Calculated properties

DSH gives Mg2InVO6 [R3, rhombohedral] a calculated energy band gap of 4.20 eV.

PBEsol predicts that L12 Fe3Ge has an elastic stiffness constant C12 of 187.4 GPa, an elastic stiffness constant C44 of 117.2 GPa, a largest local magnetic moment (spin contribution) of 2.107 μB, a Poisson's ratio (Hill) of 0.345, a polycrystalline longitudinal sound velocity of 5.974 km s⁻¹ and a shear sound speed (polycrystalline) of 2.908 km s⁻¹. Experimentally, it has an ordered moment of 2.2 μB (for Fe, magnetization and Mossbauer spectroscopy).

PET-OMAD-S (machine-learned potential) gives YAgTe2 [C2/m, monoclinic] a ΔH_f of -0.91 eV/atom.

MACE-MPA-0 (machine-learned potential) predicts that CaLaAgS2Se [Cmcm] has a ΔH_f of -1.55 eV/atom.

SCAN+rVV10 gives K2NaGeOF5 [I4mm, tetragonal] a calculated energy band gap of 4.04 eV.

PBEsol predicts that cobalt monoselenide [R-3m, rhombohedral] (on the lattice of MnSe) has an average distance from each atom to its closest neighbor of 2.649 angstrom and a ⟨d_NN⟩ (Co site, 6-fold coordination) of 2.649 angstrom.

HSE06 predicts that magnesium metasilicate post-perovskite [Cmcm, orthorhombic] (at 3 GPa) has a photon energy at which the absorption coefficient reaches 10 μm⁻¹ of 8.619 eV, a R(589 nm) of 6.812 %, a real refractive index (589 nm) of 1.706, a k (589 nm) of 0.000, a real refractive index (193 nm) of 1.834 and a k (193 nm) of 0.000. In the lab, MgSiO3 (enstatite (orthorhombic)) at ambient pressure shows a refractive index of 1.65 (at 589 nm, single value).

HSE06 gives Pb2CdNSb [P4/mmm, tetragonal] (remark: doubtful: it includes the strain energy of another functional's geometry) a ΔH_f of 0.41 eV/atom.

HSE06 predicts that Al4Si3GeO14 [R-3m, rhombohedral] (on the lattice of Sc4Si3GeO14) has an average distance from each atom to its closest neighbor of 1.855 angstrom and an avg. 1NN shell distance (Al site) of 2.213 angstrom.

vdW-DF predicts that CaCoRuGe2 [I-4m2, tetragonal] has a density of states within about 0.2 eV of the Fermi energy of 0.558 states/eV per atom.

HSE12 predicts that SrIn2CdCl6 [R3, rhombohedral] (on the lattice of CaIn2CdCl6) has a calculated energy band gap of 4.54 eV.

r2SCAN gives LiZn2ScO4 [I-42m, tetragonal] (on the lattice of LiZn2GaO4) a calculated energy band gap of 3.31 eV.

GFN1-xTB (tight binding) predicts that Ga2AlAs3 [I-4m2, tetragonal] (+1.2% biaxial strain in the (001) plane) has a lowest q = 0 optical phonon frequency ν_opt (minus sign if imaginary) of 60.18 cm⁻¹.

PBEsol predicts that YFeIn [C2/m, monoclinic] (at 2 GPa) has a longest In bond length in the first coordination shell of 2.693 angstrom and a ΔV/V_0 of -2.246 %.

PET-OMAD-S (machine-learned potential) predicts that RuCu5 [P4/mmm, tetragonal] (remark: without LO-TO splitting) has a maximum zone-center phonon frequency (no LO-TO splitting) of 249 cm⁻¹.

PBEsol predicts that aluminium(II) oxide [Imm2, orthorhombic] (on the lattice of GaO) (remark: doubtful) has an electron effective mass m* of 0.35 mₑ.

MACE-MPA-0 (machine-learned potential) gives CdPtSi [Pnma, orthorhombic] (remark: doubtful: it relaxed to a cell whose proportions differ from the given one's by over 8%) a lowest q = 0 optical phonon frequency ν_opt (minus sign if imaginary) of 62.03 cm⁻¹.

r2SCAN+D3(BJ) predicts that C4H6I2N2Zn [Cmcm] (at 0.5 GPa) has a mean atomic volume of 16.1 Å³ per atom. Measurements on C4H6I2N2Zn (Cmcm) at ambient pressure find a volume of 17.37 Å³/atom (220 K, diffraction).

HSE06 predicts that In3Al4AsSb6 [R3m, rhombohedral] has a calculated minimum direct band gap of 0.420 eV.

N12-SX gives CdGa4Sb4Se [R3m, rhombohedral] a calculated minimum direct band gap of 0.768 eV.

r2SCANh predicts that MgAl2GeO6 [P-3m1] (-1.6% biaxial strain in the (0001) plane) has a calculated minimum direct band gap of 1.916 eV.

rMS-RPBEl gives Hf4InC2Bi [P-6m2, hexagonal] a density of states within about 0.2 eV of the Fermi energy of 0.292 states/eV per atom.

PBEsol predicts that Mn4CoPtNi4 [P4/m, tetragonal] (remark: not the ground state) has a density of states within about 0.2 eV of the Fermi energy of 0.989 states/eV per atom, a spin polarization near the Fermi level of 31.09 %, a largest local magnetic moment (spin contribution) of 3.020 μB, a local orbital moment on the most magnetic species of 0.033 μB, a Hill shear modulus of 92.08 GPa and a Young's modulus (Voigt–Reuss–Hill average) of 235.9 GPa.

r2SCAN+rVV10 predicts that C8H20AsLiO4 [C2/c] (at 12 GPa) has a total magnetic moment per atom of 0.06 μ_B/atom.